- C₄H₁₆B₅NO₁₁ (P1), -0.75% biaxial strain in the (001) plane: SevenNet-0+D3(BJ) (machine-learned potential) volume 9.2 Å³ per atom [experiment: unstrained C4H16B5NO11 (P1): volume 9.50 Å³/atom (120 K, diffraction)]
- ordered Cd₀.₇₅Mg₀.₂₅S₀.₅Se₀.₅ (Cmmm), +1% uniaxial strain along [010]: SOGGA11 volume 21.3 Å³ per atom
- Co₂FePb (Fm3̄m): BEEF-vdW volume 14.5 Å³ per atom
- Ge₂Os₂Pu (I4/mmm): HSE volume 18.1 Å³ per atom
- C₇H₄Cl₂O (P2₁): rVV10 volume 12.1 Å³ per atom [experiment: volume 12.56 Å³/atom (120 K, diffraction)]
- zinc telluride (ZnTe) (Pnma), at 2 GPa: r²SCAN volume 27.7 Å³ per atom [experiment: ZnTe (F-43m) at ambient pressure: volume 28.22 Å³/atom (diffraction)]
- ordered Mg₀.₅Zn₁.₅CuO₃ (P31m): MACE-MPA-0 (machine-learned potential) volume 12.2 Å³ per atom
- NaLiV2Se3S (C2/m), +1.5% biaxial strain in the (001) plane: r2SCAN+D3(BJ) volume 17.3 Å³ per atom
- CHf₂N (C2/m), at 4.5 GPa: r²SCAN volume 11.8 Å³ per atom
- TiTe (P-6m2): OFR2 volume 20.8 Å³ per atom [experiment: TiTe (P63/mmc): volume 20.34 Å³/atom (diffraction)]
- Al₃AsGa₄P₆ (R3m), +1% biaxial strain in the (10-10) plane: PET-OMAD-S (machine-learned potential) volume 20.9 Å³ per atom
- CuRh₈ (I4/mmm): r2SCAN+rVV10 volume 13.4 Å³ per atom